Simulation summary

According to r2SCAN, Sc8Sb4S3 (space group R-3m) has a formation energy per atom of -1.34 eV per atom.
According to r2SCAN+D4, bcc Ta has an average volume per atom of 18.0 Å3/atom. In the lab, it shows a volume of 18.06 Å³/atom (diffraction).